1. Ti2NbRh3 [P4/mmm]: LDA (remark: doubtful: it includes the strain energy of another functional's geometry) formation energy -0.63 eV/atom
2. CdGaSbS [No. 160]: MS-PBEl volume 27.7 Å³/atom
3. Be2CdZnSe2S2 [No. 5]: HSE06 volume 19.6 Å³/atom
4. ZrCoNiSi2 [No. 119], +1% [001] uniaxial strain: PBEsol lowest optical phonon at the zone centre (negative if imaginary) 174.7 cm⁻¹
5. MgSbSeSI [C2/m]: AK13 mean electronic relative permittivity 6.506, long-wavelength refractive index (mean over directions) 2.551
6. Cs2OsO2Br4 [No. 12]: r²SCAN+D3(BJ)-ATM formation energy -1.43 eV/atom
7. Ba2TaSnO6 [P4/mmm]: HSE06 volume 14.5 Å³/atom
8. Ga3BN2P2 [P3m1]: PBEsol lowest optical phonon at the zone centre (negative if imaginary) 68.86 cm⁻¹
9. CuSc2AsS2 [No. 119]: PBEsol hole mass (harmonic mean over directions) 1.088 m_e, elastic constant C11 99.13 GPa, elastic constant C12 53.41 GPa, elastic constant C13 64.26 GPa, elastic constant C33 80.65 GPa
10. ZnHg2O3 [No. 9]: PBEsol density 9.495 g/cm³, lattice constant b 11.15 Å, mean distance from Hg to its 4 nearest neighbours 2.278 Å
11. CrNi4 [No. 87]: MS2 calculated band gap 0.00 eV
12. Zn4SSe2Te [P3m1]: PBEsol lowest optical phonon at the zone centre (negative if imaginary) 36.18 cm⁻¹, mean lattice thermal conductivity at 300 K 9.629 W/(m K), lattice thermal conductivity across the c axis at 300 K 10.50 W/(m K), lattice thermal conductivity along the c axis at 300 K 7.880 W/(m K), mean lattice thermal conductivity at 300 K with a single isotope of each element 10.02 W/(m K)
13. beta-HfMo2O8 [No. 15], (001) biaxial strain, ε = -2%: PET-MAD-S 1.6 (machine-learned potential) volume 12.5 Å³/atom
14. La3Zn2Ga [No. 123]: SCAN+rVV10 calculated band gap 0.00 eV
15. ordered Mg0.8Zn0.2O [No. 139], (001) biaxial strain, ε = -1.2%: HSE06 calculated smallest direct gap 5.583 eV
16. HfPd5Al [No. 123]: r²SCAN resistivity from phonons at 300 K (in the basal plane) 5.632 μΩ cm, resistivity from phonons at 300 K (along c) 8.493 μΩ cm, electron-phonon coupling constant λ 0.096, electrons' mean free path at 300 K 37.69 nm
17. SO2 [Aea2], at 2 GPa: HSE06+D3 lattice constant a 5.804 Å, lattice constant b 5.672 Å, lattice constant c 5.844 Å, density 2.212 g/cm³, mean distance to the nearest neighbour 1.423 Å, shortest distance from S to its first shell of neighbours 1.423 Å [experimental value: SO2 (Aea2): a = 6.07, b = 5.94, c = 6.14 Å (143 K, diffraction, on the paper's own axes); SO2 (phase not stated) at ambient pressure: density = 1.9 g/cm³]
18. ordered In0.75Al0.25N [No. 215]: PBEsol lowest optical phonon at the zone centre (negative if imaginary) 118.7 cm⁻¹, mean lattice thermal conductivity at 300 K 70.30 W/(m K), mean lattice thermal conductivity at 300 K with a single isotope of each element 71.27 W/(m K)
19. Sn2P2Te5 [No. 164]: r²SCAN+rVV10 density 6.120 g/cm³, mean distance to the nearest neighbour 2.917 Å, lattice constant a 4.146 Å, lattice constant c 17.08 Å, mean distance from the Sn site to its 6 nearest neighbours 3.098 Å
20. AgGa2Ge [No. 123]: PBEsol lowest optical phonon at the zone centre (negative if imaginary) 27.44 cm⁻¹
21. wurtzite CdSe [No. 186], (10-10) biaxial strain, ε = -1%: PET-OMat-S (machine-learned potential) lowest optical phonon at the zone centre (negative if imaginary) 35.35 cm⁻¹
22. Mg3Pd2Ag3 [No. 189]: SevenNet-0 (machine-learned potential) shear modulus (Hill average) 23.66 GPa, Young's modulus (Hill average) 64.26 GPa, elastic constant C11 122.3 GPa, elastic constant C12 68.52 GPa, elastic constant C13 57.41 GPa, elastic constant C33 85.28 GPa
23. Zr3Ti2Cu [No. 123]: SOGGA density of states within about 0.4 eV of the Fermi level 1.160 states/eV per atom
24. Al3Cu2Ni [No. 74]: EAM (force field) highest zone-centre vibration of the computed cell 312.8 cm⁻¹, energy of mixing from AlCu and AlNi in the P6/mmm structure 2.577 meV/atom